We ran PBE+U on Ba2CuMnF9 (P21, No. 4) and found that its theoretical gap between filled and empty bands at the mesh's k-points, which can be wider than the band gap (0 if under 0.1 eV) is 0.41 eV.

When Hf2ZrTi3N6 (Cm) (+2% biaxial strain in the (001) plane) is calculated with MACE-MPA-0 (machine-learned potential), the volume is 11.2 Å³/atom.

We ran SCAN on TiSi (Fm-3m) and found that its formation energy is -0.45 eV/atom. Measurements on TiSi (Pnma) find a formation enthalpy of -39.2 kcal/mol (298 K).

When In2NP (Pmc21, No. 26) is calculated with PBE+D3(BJ), the theoretical band gap is 0.00 eV.

We ran PW91 on ordered Sn0.75Si0.25O2 (C2/m, No. 12) and found that its theoretical band gap is 0.90 eV.

When BiVP2Br2 (P-6m2, No. 187) is calculated with r2SCAN+rVV10, the density of states within about 0.2 eV of the Fermi level is 0.475 states/eV per atom.

We ran MACE-MPA-0 (machine-learned potential) on CoO (R3m) (-3% biaxial strain in the (0001) plane) and found that its volume is 11.9 Å³/atom. As measured, unstrained CoO (Fm-3m) has a volume of 9.71 Å³/atom (diffraction).

We ran r2SCAN on BaTeF6 (Fdd2, No. 43) (uniaxial strain ε = +2% along [010]) and found that its longest distance from Ba to its first shell of neighbours is 3.096 Å and its mean transverse strain is -0.430 %.

When Tl2BiSbTe4 (C2/m, No. 12) (uniaxial strain ε = -0.75% along [100]) is calculated with PET-OMat-S (machine-learned potential), the volume is 35.8 Å³/atom.

We ran r2SCAN on Ba2TiSnO6 (Amm2) (-1% uniaxial strain along [001]) (remark: doubtful) and found that its hole mass (harmonic mean over directions) is 1.237 m_e.

When InGa4AlSb6 (Cm, No. 8) is calculated with PBE, the volume is 31.1 Å³/atom.

We ran rev-vdW-DF2 on Zn3GeO4 (R3m, No. 160) (biaxially strained by -0.5% in the (0001) plane) and found that its strain normal to the (0001) plane is 0.419 %.

We ran revPBE on Cs2CuAlBr6 (P4/mmm, No. 123) and found that its density of states within about 0.2 eV of the Fermi level is 0.115 states/eV per atom.

When PdPtI4 (Pc, No. 7) is calculated with PBEsol (remark: doubtful), the static dielectric constant is 18.0.

We ran rev-vdW-DF2 on ordered Sn0.4Si0.1Ge0.5 (Imm2, No. 44) (biaxially strained by +1.5% in the (001) plane) and found that its density of states within about 0.2 eV of the Fermi level is 0.097 states/eV per atom.

When CoNiPbS4 (Cm, No. 8) is calculated with MACE-MPA-0 (machine-learned potential) (remark: without LO-TO splitting), the highest zone-center phonon frequency is 383 cm-1.